DFT results

[LDA] AgAl in P-6m2, ε_biax = -0.8% in the (0001) plane: volume = 15.6 Å³/atom; vs observed: unstrained AgAl (R-3m): volume 17.18 Å³/atom (diffraction)
[PBEsol] Sr2HfTiO6 in I4/m: volume = 12.6 Å³/atom
[PBE] CuAu-ordered InGaSb2 in P-4m2: volume = 33.2 Å³/atom
[MACE-MPA-0 (machine-learned potential)] lanthanum yttrium oxide in P-3m1, ε_biax = -0.5% in the (10-10) plane: volume = 15.2 Å³/atom